* orthorhombic Fe1 O4 Ta1 (space group Cmmm): LAK (remark: not the ground state) largest spin moment on one atom 4.195 μB; vs expt.: Fe1 O4 Ta1 (P42/mnm): ordered moment 2.96 μB (for Fe, 77 K)
* rhombohedral C3 Co6 Mn11 Y2 (space group R-3m): PBE largest spin moment on one atom 2.320 μB
* monoclinic Mn2 Ni3 O8 (space group C2/m): r2SCAN largest spin moment on one atom 3.040 μB
* monoclinic Hf1 Mn1 Nb2 O8 (space group P2): PBE+U largest spin moment on one atom 4.600 μB
* CdCl2-type NiI2 (space group R-3m): rev-vdW-DF2 largest spin moment on one atom 1.149 μB; vs expt.: ordered moment 1.6 μB (for Ni, at 4.2 K)
* trigonal Al2 Ge1 Ni9 (space group P-3m1): vdW-DF2 largest spin moment on one atom 0.176 μB
* orthorhombic Eu1 H2 (space group Pnma): r2SCAN largest spin moment on one atom 6.523 μB
* NiAs-type CrTe (space group P63/mmc), +2% uniaxial strain along [11-20], other dimensions held: HSE06 largest spin moment on one atom 3.938 μB; vs expt.: unstrained CrTe (NiAs type, P63/mmc): ordered moment 2.45 μB (for Cr)
* Ba2Fe7Cd3O14 (space group C2/m): r2SCAN largest spin moment on one atom 4.080 μB
* hexagonal Gd2O3 (space group P-3m1): WC largest spin moment on one atom 6.905 μB
* monoclinic Cd1 Fe2 O6 Sr3 (space group C2/m), ε_biax = +1.6% in the (100) plane, all other strains zero: PW91 largest spin moment on one atom 3.187 μB, energy relative to the unstrained cell 5.854 meV/atom, mean in-plane stress, positive in tension 3.868 GPa
* tetragonal Ca2 Cr1 F1 O3 (space group P4/nmm): PBE+U largest spin moment on one atom 2.830 μB
* tetragonal Cu1 O4 Sn2 Zn1 (space group P4/nmm): LDA largest spin moment on one atom 0.002 μB
* orthorhombic Ni5 P3 Sr1 (space group Cmcm): PBE largest spin moment on one atom 0.000 μB
* Cr1 P1 S4, isolated sheet, isotropic in-plane strain of -0.5%: PBE largest spin moment on one atom 3.119 μB
* MgTi2CrO6 (space group P1): PBE+U largest spin moment on one atom 3.650 μB
* hexagonal Co6 V1 Zr1 (space group P63/mmc): PBE largest spin moment on one atom 1.010 μB
* tetragonal Ba2 O6 Pb1 Ru1 (space group P4/mmm), [100] axis strained uniaxially by +2.4%: PBE largest spin moment on one atom 1.837 μB
* tetragonal Co1 Cu1 Ti2 (space group P4/mmm), [100], [001] shear strain component = +2.25%: BLYP (remark: doubtful) largest spin moment on one atom 0.271 μB
* orthorhombic Co1 La3 O6 (space group Cmc21): r2SCAN largest spin moment on one atom 2.910 μB
* monoclinic F2 N2 Si1 V1 (space group Pm): PBEsol largest spin moment on one atom 0.664 μB
* Cs3HoBr6 (space group Fm-3m): r2SCAN largest spin moment on one atom 3.860 μB
* monoclinic Mn1 S2 Zn1 (space group Cm), -2% (010) biaxial strain: r2SCAN largest spin moment on one atom 4.093 μB
* cubic Eu5 Ir3 Pb2 (space group I213): PBE+U largest spin moment on one atom 6.770 μB